Calculated properties

revPBE run on Sr2CoMnO5 [P4/mmm], under uniaxial strain of +2.4% in the [001] direction finished: average volume per atom = 13 Å³ per atom
EAM (force field) run on MgAl [Imma] finished: average volume per atom = 19 Å³ per atom
r2SCAN run on cubic BaSnO3, under uniaxial strain of +1% in the [001] direction finished: average volume per atom = 14 Å³ per atom; vs measured: unstrained BaSnO3 (Pm-3m): volume 13.87 Å³/atom (diffraction)
PET-OMat-S (machine-learned potential) run on ZrTiO4 [P63mc] finished: average volume per atom = 28 Å³ per atom